According to HSE06 hybrid DFT, the (010) surface of Rh6NiAl5 (space group Cmmm) (12.6 Å film) has a total magnetic moment per atom of 0.17 μB per atom. At the DFT (PBEsol) level, Fe6Co3Ni3Pt2 (space group Amm2) shows a total magnetic moment per atom of 1.72 μB per atom. According to HSE06 hybrid DFT, a (110)-oriented surface of Ba2LaRhO6 (space group Fm-3m, No. 225) (12.0 Å thick film) has a total magnetic moment per atom of 0.20 μB per atom. At the r2SCAN meta-GGA level, the (110) surface of Rh3Co7 (space group Amm2) (7.8 Å film) shows a total magnetic moment per atom of 1.63 μB per atom. At the MS0 level, the (10-11) surface of Ti2Pd2Sn (space group R-3m) (7.4 Å film) shows a total magnetic moment per atom of 0.33 μB per atom. At the r2SCAN meta-GGA level, a (001)-oriented surface of FeNi2 (space group Cmcm, No. 63) (8.7 Å thick film) shows a total magnetic moment per atom of 1.51 μB per atom. At the r2SCAN+SOC level, a (001)-cut slab of WCr2 (t ≈ 13 Å, outermost Cr atoms replaced with V) (remark: doubtful) shows a total magnetic moment per atom of 0.39 μB per atom. According to DFT-LDA, a (111)-oriented surface of USn3 (space group Pm-3m, No. 221) (5.2 Å thick film) (remark: not the ground state; doubtful) has a total magnetic moment per atom of 0.61 μB per atom. At the DFT-LDA level, ScFeAl2 (space group P4/mmm) shows a total magnetic moment per atom of 0.01 μB per atom. At the rMS-RPBEl level, the (110) surface of VCr2Mn (space group F-43m) (8.0 Å film) (remark: doubtful: the run may have ended in a false, metastable or unconverged electronic or spin state) shows a total magnetic moment per atom of 1.12 μB per atom. At the DFT-LDA level, CoNi3B2 (space group Fmm2, No. 42) shows a total magnetic moment per atom of 0.15 μB per atom. According to r2SCAN+rVV10, Mo3MnRu2 (space group P4/mmm, No. 123) has a total magnetic moment per atom of 0.49 μB per atom. According to r2SCAN meta-GGA, a (110)-oriented surface of CrMn2C (space group Cmcm, No. 63) (10.1 Å thick film) (remark: doubtful) has a total magnetic moment per atom of 0.90 μB per atom. At the r2SCAN meta-GGA level, a (101)-oriented surface of Ti3Co5Al2 (space group P4/mmm, No. 123) (11.4 Å thick film) (remark: doubtful) shows a total magnetic moment per atom of 0.35 μB per atom. According to DFT (PBEsol), the (10-10) surface of La3CrAl3Ge2 (space group P-62m) (12.4 Å film) has a total magnetic moment per atom of 0.33 μB per atom. At the DFT (PBEsol) level, a (110)-oriented surface of MnRuCoSn (space group F-43m, No. 216) (8.6 Å thick film) shows a total magnetic moment per atom of 0.98 μB per atom. According to HSE06 hybrid DFT, Pu3Ga (space group Pm-3m, No. 221) (remark: not the ground state) has a total magnetic moment per atom of 4.36 μB per atom. At the r2SCAN+rVV10 level, the (11-20) surface of PtNiF2 (space group R-3m) (4.2 Å film) shows a total magnetic moment per atom of 0.57 μB per atom. According to HSE06 hybrid DFT, a (110)-oriented surface of TaMnCo2 (space group Fm-3m, No. 225) (6.2 Å thick film) has a total magnetic moment per atom of 1.55 μB per atom. According to DFT-LDA, MgVCo2 (space group P4/mmm, No. 123) has a total magnetic moment per atom of 0.24 μB per atom. At the r2SCAN meta-GGA level, Ti2PtAl3 (space group P63/mmc, No. 194) shows a total magnetic moment per atom of 0.42 μB per atom. According to HSE06 hybrid DFT, Mn2Co4ZnIn (space group P4/mmm, No. 123) has a total magnetic moment per atom of 1.76 μB per atom. According to DFT (PBEsol), CoPt3 (space group P4/mmm, No. 123) has a total magnetic moment per atom of 0.70 μB per atom. In experiments on Co0.25Pt0.75 (Pm-3m), the saturation moment per atom is 0.61 μB. At the HSE06 hybrid DFT level, an atomically thin sheet of Fe2Ga2S5 (space group P63/mmc, No. 194) (1L) (remark: not the ground state) shows a total magnetic moment per atom of 0.89 μB per atom.